DFT results

Compound & Space group & Case & Theory & Remark & Result & measured \\
\hline
ScOBr & #59 & - & rev-vdW-DF2 & - & density 3.84 g/cm³ & - \\
BiOBr & #62 & - & r2SCAN+rVV10 & - & volume 21.7 Å³/atom & BiOBr (P4/nmm): volume 20.64 Å³/atom (diffraction) \\
Ge$_{2}$ON$_{2}$ & #36 & - & r2SCAN with independent particles and HSE06's gap, where absorption reaches 1 per μm & by direct transitions alone, 0.26 eV above the indirect gap & photon energy at which absorption reaches 1 per μm 4.69 eV & - \\
La$_{2}$CuFeO$_{6}$ & #225 & - & r2SCAN+U & - & mean electron effective mass 0.82 m_e & - \\
YGe & Pnma & - & DFT (r2SCAN) & - & density 5.90 g/cm³; states at Fermi level 0.41 per eV per atom & - \\
Sr$_{2}$Mg$_{3}$Al & #194 & - & r2SCAN, for the best-conducting or the mean polarisation & - & energy of the lowest plasmon for the best-conducting or the mean polarisation 10.18 eV & - \\
CaMgSi$_{2}$P$_{4}$ & #5 & - & r2SCAN+rVV10 & - & calculated least direct gap 1.34 eV & - \\
BaCaGe & Pnma & - & DFT (r2SCAN) & - & electronic permittivity by r2SCAN 14.27 & - \\
filled skutterudite LaRu4As12 & Im-3 & - & DFT (r2SCAN) & - & net magnetic moment 0.00 μB/atom & - \\
BaHfN2 & P4/nmm & - & r2SCAN with independent particles and HSE06's gap, at 589 nm & - & birefringence at 589 nm, if that lies below the direct gap 0.066; refractive index at 589 nm, if that lies below the direct gap 2.69 & - \\
LiGaAl & Cmmm & - & DFT-PBEsol & - & density 3.68 g/cm³; states at Fermi level 0.28 per eV per atom & - \\
ThNBr & #129 & - & r2SCAN+D4 & - & static dielectric constant 20.2 & - \\
ordered GeTe$_{0.5}$Se$_{0.5}$ & #8 & gap: HSE06, wavelength: 589, thickness: 100 & an independent-particle absorption spectrum (r2SCAN, shifted to HSE06's gap) & - & calculated height of the onset of absorption above the band gap 0.17 eV; spread of the onset of absorption between polarisations 0.17 eV; absorption coefficient at 589 nm 79.41 per μm; limiting solar efficiency of a film 100 nm thick 20.5 %; refractive index at 589 nm 6.09; birefringence at 589 nm 0.476 & - \\
Ba$_{2}$LaSbO$_{6}$ & #148 & - & DFT (r2SCAN) & - & electronic permittivity 4.01; lowest optical vibration at Γ 38 cm⁻¹; highest vibration at Γ, with the longitudinal shift 721 cm⁻¹; mean frequency of the polar vibrations 128 cm⁻¹ & - \\
YbIrIn$_{5}$ & #123 & - & DFT (r2SCAN) & - & volume 22.9 Å³/atom & volume 22.57 Å³/atom (diffraction) \\
TlCrS$_{2}$ & #160 & - & r2SCAN+rVV10 & - & formation energy -0.85 eV/atom & - \\
rock-salt GeSe & Fm-3m & - & r2SCAN+D4 & - & density 5.75 g/cm³; energy above competing phases 84 meV/atom & GeSe (orthorhombic, Pnma): density 5.6 g/cm³ (298 K) \\
Na$_{3}$YF$_{6}$ & #4 & - & hybrid DFT (HSE06) & - & calculated band gap 8.45 eV & - \\
BeGa2O4 & P21/m & - & DFT (r2SCAN) & - & density 4.49 g/cm³; energy above competing phases 55 meV/atom; cohesive energy 5.26 eV/atom & - \\
NaSn$_{2}$F$_{5}$ & #139 & - & r2SCAN+rVV10 & - & density 4.76 g/cm³; energy above competing phases 35 meV/atom; cohesive energy 4.14 eV/atom & NaSn2F5 (tetragonal): density 4.24 g/cm³ (293 K) \\
Cs$_{2}$Zn$_{2}$Te$_{5}$ & #12 & element: Te & r2SCAN, initial state alone & - & mean initial-state estimate of the Te 3d5/2 binding energy 571.30 eV; range of the initial-state estimates of Te 3d5/2 over the sites 1.47 eV & - \\
Ca3Zr2TiO9 & P3c1 & - & DFT (r2SCAN) & - & net magnetic moment 0.00 μB/atom & - \\
Sr$_{2}$Ir$_{5}$B$_{4}$ & #69 & - & DFT (r2SCAN) & - & least plasma energy over polarisations 3.24 eV & - \\
Rb$_{2}$Ga$_{12}$Se$_{13}$ & #174 & - & r2SCAN+rVV10 & without LO-TO splitting & highest zone-center phonon frequency 308 cm-1 & - \\
Lu$_{2}$IrH$_{3}$ & #71 & - & r2SCAN+rVV10 & - & formation energy -0.76 eV/atom & - \\
C$_{3}$N$_{4}$ & #63 & - & r2SCAN+rVV10 & - & volume 9.6 Å³/atom & - \\
NaPtH & #123 & - & DFT (r2SCAN) & - & density 9.51 g/cm³; energy above competing phases 233 meV/atom; cohesive energy 3.22 eV/atom; states at Fermi level 0.21 per eV per atom & - \\
LiBiO$_{2}$ & #72 & - & hybrid DFT (HSE06) & - & calculated band gap 3.22 eV & - \\
1T-ZrSe2 & P-3m1 & - & DD-RSH-CAM with spin-orbit coupling & - & calculated band gap 1.02 eV & band gap 1.12 eV (single crystal, optical absorption) \\
YReB2 & Pnma & wavelength: 633, thickness: 10 & DFT (r2SCAN) & - & share of sunlight that a flat surface absorbs 45 %; share of daylight that a film 10 nm thick passes 25 %; width of the hyperbolic range of photon energy 0.00 eV & - \\
Li$_{2}$(OH)Cl & #99 & - & vdW-DF-cx & - & density 1.91 g/cm³; energy above competing phases 7 meV/atom & - \\
TlPdPS$_{4}$ & #140 & - & r2SCAN+rVV10 & - & net magnetic moment 0.00 μB/atom & - \\